Zn2SSe [P-4m2], at 1.5 GPa by HSE06 hybrid DFT => volume 21 A^3/atom
tantalum niobium carbide Ta4Nb2C3 [P31m] by HSE06 hybrid DFT (remark: without LO-TO splitting) => highest-frequency Γ mode without LO–TO splitting 690 cm⁻¹
calcium zinc oxide Ca3ZnO4 [Cmmm] by MACE-MPA-0 (machine-learned potential) => lowest zone-center optical phonon frequency (negative if imaginary) -59.80 cm⁻¹
O3Te [Pnna] by GGA-PBEsol => lowest zone-center optical phonon frequency (negative if imaginary) 43.76 cm⁻¹, mean phonon thermal conductivity κph at a temperature of 300 K 18.06 W/m-K, Tr(κL)/3 at room temperature with zero isotopic mass variance 18.45 W/m-K
aluminum niobium oxide AlNbO4 [I-4m2] by GGA-PBEsol (remark: doubtful) => effective mass of electrons 0.53 m₀
LaCu4Ga [Cmmm] by GGA-PBEsol => K0 111 GPa
yttrium nitride Y2N [P-3m1] by MS-B86bl => density of electronic states g(E) within roughly 0.2 eV on either side of the Fermi level 1.042 states/eV per atom, average electron speed at the Fermi level 2.542 10⁵ m/s
HgPb2I4 [C2/m] by rev-vdW-DF2 (remark: without LO-TO splitting) => highest-frequency Γ mode without LO–TO splitting 113 cm⁻¹
niobium carbide Nb4C3 [R3m] by HSE12 => calculated electronic band gap 0.0 eV
vanadium oxide V2O5 [P-1], +2% uniaxial strain along [100], other dimensions held by DD-r2SCANH => calculated minimum direct energy gap 3.962 eV; vs measured: unstrained V2O5 (Pmmn): smallest direct gap = 2.3 eV (powder, diffuse reflectance)
wurtzite CdO [P63mc] by r2SCAN meta-GGA => lowest zone-center optical phonon frequency (negative if imaginary) 58.81 cm⁻¹
BeCN2 [I-4m2], at 2.5 GPa by G0W0+BSE => binding energy Eb of the lowest-energy direct exciton 1.182 eV, 589 nm refractive index with excitonic contributions included 1.896
cobalt nickel gallium germanide CoNiGa2Ge2 [P-4m2] by HSE06 hybrid DFT => density of electronic states g(E) within roughly 0.4 eV on either side of the Fermi level 0.359 states/eV per atom, excess enthalpy over a mechanical mixture of P4/nmm CoGaGe and P4/nmm NiGaGe 77.78 meV/atom
NaLiO2 [P-6m2] by HISS => lowest zone-center optical phonon frequency (negative if imaginary) 42.57 cm⁻¹
As4Ga5Sb [I-4] by HSE06 hybrid DFT => calculated electronic band gap 1.2 eV
cadmium strontium sulfide Cd2SrS3 [Immm] by r2SCAN meta-GGA (remark: without LO-TO splitting) => highest-frequency Γ mode without LO–TO splitting 279 cm⁻¹
Cu3SSe3V [R3m] by HSE06 hybrid DFT => calculated electronic band gap 1.8 eV
Al3PAs2 [I-4m2], +2% biaxial strain in the (001) plane, other dimensions held by GGA-PBEsol => E_strain 9.057 meV/atom, average in-plane stress (tensile positive) 3.189 GPa
HfZrCr3Mo [R3m] by GGA-PBEsol => polycrystalline P-wave velocity 5.509 km/s, aggregate shear-wave velocity VS 2.620 km/s, Debye temperature ΘD from the average sound velocity 353.5 K
AsBiO6Sr [P312] by rMGGAC => calculated minimum direct energy gap 2.930 eV
KRbPdH2 [Cmcm] by r2SCAN+D3(BJ) => volume 21 A^3/atom
ZrCuGaAl [Pmmm] by r2SCAN meta-GGA => intrinsic resistivity at 300 K 16 μΩ cm
As3Be4Na4P [Imm2] by GGA-PBEsol (remark: doubtful) => εs 12
palladium silicide Pd3Si2 [R-3m], +1.2% biaxial strain in the (0001) plane by HSE06 hybrid DFT (remark: doubtful) => E_strain 2.874 meV/atom
tantalum niobium molybdenum phosphide TaNbMo2P4 [Amm2] by BEEF-vdW => density of electronic states g(E) within roughly 0.2 eV on either side of the Fermi level 0.478 states/eV per atom
CN3RuTa3 [Pm] by GGA-PBEsol => heat of formation -0.7 eV/atom
AsGe2Ti3Zr3 [P-62m], +1% biaxial strain in the (0001) plane by PET-MAD-S 1.6 (machine-learned potential) => volume 18 A^3/atom
Mo3AlNi2 [P3m1] by GGA-PBEsol (remark: without LO-TO splitting) => highest-frequency Γ mode without LO–TO splitting 366 cm⁻¹
ZnSnSb2 [I-42d], -0.75% biaxial strain in the (110) plane by HSE06 hybrid DFT => calculated minimum direct energy gap 0.522 eV, E_strain 1.113 meV/atom, average in-plane stress (tensile positive) -0.759 GPa; vs measured: unstrained ZnSnSb2 (chalcopyrite, I-42d): band gap = 0.4 eV
CrB-type BTa by LDA (VWN) => density of electronic states g(E) within roughly 0.2 eV on either side of the Fermi level 0.215 states/eV per atom, average electron speed at the Fermi level 6.531 10⁵ m/s
CsN3 [P4/mmm] by GGA-PBEsol => lowest zone-center optical phonon frequency (negative if imaginary) 92.97 cm⁻¹, average ε∞ 2.718, zero-frequency electronic refractive index (directional average) 1.649, ne − no 0.402
titanium hafnium oxide TiHf2O6 [P-31m] by WC => stiffness matrix element C13 150.7 GPa, stiffness matrix element C33 269.9 GPa, stiffness matrix element C44 142.1 GPa, Poisson's ratio (Hill) 0.279, polycrystalline P-wave velocity 6.786 km/s, aggregate shear-wave velocity VS 3.757 km/s